Simulation summary

## LiPaO3 [No. 161]
r2SCAN+rVV10 results
mean atomic volume: 13.0 Å3/atom

## NaH [P63/mmc]
r²SCAN results
mean atomic volume: 13.7 Å3/atom
measured: NaH (Fm-3m): volume 14.53 Å³/atom (diffraction)

## NaTl6 [No. 187]
r²SCAN results
mean atomic volume: 31.1 Å3/atom

## LiYRuH6 [No. 216]
r²SCAN results
mean atomic volume: 8.9 Å3/atom

## ordered Sn0.5Ge0.5I2 [No. 13]
HSE06+D3 results
mean atomic volume: 36.4 Å3/atom

## ordered CdI0.5Br1.5 [No. 6]
HSE06+D3 results
mean atomic volume: 29.7 Å3/atom

## trisodium vanadate [No. 114]
r²SCAN results
mean atomic volume: 13.3 Å3/atom

## caesium hexafluorotitanate [No. 164]
r²SCAN results
mean atomic volume: 18.5 Å3/atom
measured: volume 18.59 Å³/atom (295 K, diffraction)